DFT results

LiZnPS4 (I-4)
functional: DFT (PBE)
static dielectric constant: 7.9

hexagonal TaP (P-6m2), ε_biax = +2.4% in the (0001) plane
functional: DFT (PBE)
volume: 16.4 Å³ per atom

trigonal ordered W0.75Mo0.25SSe (P3m1)
functional: PBE+D3(BJ)
hole mass (harmonic mean over directions): 0.764 m_e

rhombohedral InSc2Y2N5 (R3m), ε_biax = -4.5% in the (11-20) plane
functional: DFT (PBE)
remark: doubtful
mean electron effective mass: 0.33 electron masses

orthorhombic VSi (Amm2)
functional: DFT (PBE)
volume: 13.2 Å³ per atom

trigonal HgSiN2 (P3m1), at a pressure of 5 GPa
functional: DFT (PBE)
lattice constant a: 3.091 Å
lattice constant c: 5.919 Å
density: 8.703 g/cm³
mean distance to the nearest neighbour: 1.849 Å
shortest distance from N to its first shell of neighbours: 1.630 Å
longest distance from N to its first shell of neighbours: 1.899 Å

orthorhombic In3YN4 (Cmmm)
functional: DFT (PBEsol)
volume: 13.0 Å³ per atom

orthorhombic ZnSiO3 (Ibam), uniaxial [010] strain of +1%, laterally clamped
functional: HSE06@PBE
calculated smallest direct gap: 5.544 eV

orthorhombic CoMnSc (Imma)
functional: DFT (PBEsol)
remark: not the ground state
formation energy: -0.28 eV per atom

rhombohedral Al3Ga4NAs6 (R3m), at a pressure of 1.5 GPa
functional: CHGNet 0.3.0+D3(BJ) (machine-learned potential)
volume: 20.4 Å³ per atom

orthorhombic CuPd3 (Cmmm), ε_biax = +0.8% in the (001) plane
functional: DFT (PBEsol)
lattice constant a: 5.410 Å
lattice constant b: 7.726 Å
lattice constant c: 2.687 Å
density: 11.32 g/cm³
mean distance to the nearest neighbour: 2.687 Å
shortest distance from Cu to its first shell of neighbours: 2.687 Å

CaNaO2 (P4/mmm)
functional: SevenNet-0 (machine-learned potential)
bulk modulus: 72 GPa

CdHgSTe (P3m1)
functional: DFT (PBE)
lowest optical phonon at the zone centre (negative if imaginary): 20.55 cm⁻¹

orthorhombic ordered SrHf0.5Ti0.5O3 (Amm2)
functional: DFT (PBE)
lattice constant a: 8.011 Å
lattice constant b: 5.784 Å
lattice constant c: 5.846 Å
density: 6.101 g/cm³
mean distance to the nearest neighbour: 2.086 Å

monoclinic TiMgSe3 (Cm)
functional: MACE-MPA-0 (machine-learned potential)
formation energy: -1.05 eV per atom

AlFe2B2 MAB phase, ε_biax = +1% in the (100) plane
functional: DFT (PBE)
lattice constant a: 2.897 Å
lattice constant b: 11.13 Å
lattice constant c: 2.881 Å
density: 5.729 g/cm³
mean distance to the nearest neighbour: 2.016 Å
shortest distance from Al to its first shell of neighbours: 2.297 Å
observed: AlFe2B2 (Cmmm): a = 2.923, b = 11.027, c = 2.865 Å (powder XRD, on the paper's own axes)

monoclinic ordered Ge0.75Si0.25O2 (P2/m), uniaxial strain ε = -0.8% along [001]
functional: HSE06@PBE
calculated smallest direct gap: 3.702 eV

W3MoGeSi7 (Pm)
functional: LDA (VWN)
calculated band gap: 0.00 eV

tetragonal TaFeSr2O6 (P4/mmm)
functional: DFT (PBEsol)
density of states within about 0.2 eV of the Fermi level: 0.268 states/eV per atom
spin polarisation near the Fermi level: -42.89 %
largest spin moment on one atom: 3.027 μB

tetragonal ordered Rb0.5K0.5Cl (P4/mmm), uniaxial strain ε = -0.8% along [001]
functional: PBE0
calculated band gap: 6.85 eV

Ga5Al3N8 (Cm), +1.5% uniaxial strain along [001]
functional: DFT (PBEsol)
calculated band gap: 2.57 eV

hexagonal Sc2MgSiO6 (P-6m2), at a pressure of 3 GPa
functional: GW (G₀W₀@PBEsol)
calculated smallest direct gap: 3.868 eV

orthorhombic Al2Ga2Sr (Imm2)
functional: DFT (PBEsol)
formation energy: -0.33 eV per atom

rhombohedral ordered AlP0.2Sb0.8 (R3m)
functional: PET-OMAD-S (machine-learned potential)
bulk modulus: 55 GPa